First-principles data

Cr₄V₅ [I4/mmm] by r²SCAN -> atomic volume 12.3 Å3/atom
CuNi₈SbSn₂ [P3m1] by PBEsol -> atomic volume 12.6 Å3/atom
CdGaGeInN₄ [I4̄], uniaxial [100] strain of -3% by HSE06 -> atomic volume 13.1 Å3/atom
Co₄MoNb [C2/m] by MACE-MPA-0 (machine-learned potential) -> atomic volume 12.8 Å3/atom
CSe₂ [P4₂/mnm], under a pressure of 4 GPa, starting symmetry P42/mnm by rVV10 -> atomic volume 23.2 Å3/atom
Al₆Co₅Pt [Cmmm], under an applied pressure of 8 GPa by r²SCAN -> atomic volume 11.4 Å3/atom
AuCuNi₂Sn₄ [P312] by r²SCAN -> atomic volume 18.7 Å3/atom
CoIr₄Pt₃Sr₈ [R3m] by PBEsol -> atomic volume 31.8 Å3/atom
ordered MnHgSe₀.₅Te₁.₅ [P3m1] by PBEsol -> atomic volume 31.0 Å3/atom
Li2HfF6 [P-31m], at 3 GPa by r²SCAN -> atomic volume 10.4 Å3/atom; vs measured: Li2HfF6 (P-31m) at ambient pressure: volume = 11.06 Å³/atom (293 K, diffraction)
MoSiGe [P3212] by PET-MAD-S 1.6 (machine-learned potential) -> atomic volume 14.1 Å3/atom
As₃Cd₂PPbSn [P1], (001) biaxial strain, ε = +2% by PET-OMat-S (machine-learned potential) -> atomic volume 30.0 Å3/atom
BiAlPAs [Cm] by r²SCAN -> atomic volume 27.3 Å3/atom
Cu₃Hg₅ [P4/mmm] by PBEsol -> atomic volume 17.4 Å3/atom
ordered Cd₀.₅Zn₀.₅GeAs₂ [I4̄] by HSE06 -> atomic volume 24.0 Å3/atom
Al₃Mn₂Os [P4/mmm] by SevenNet-0 (machine-learned potential) -> atomic volume 13.5 Å3/atom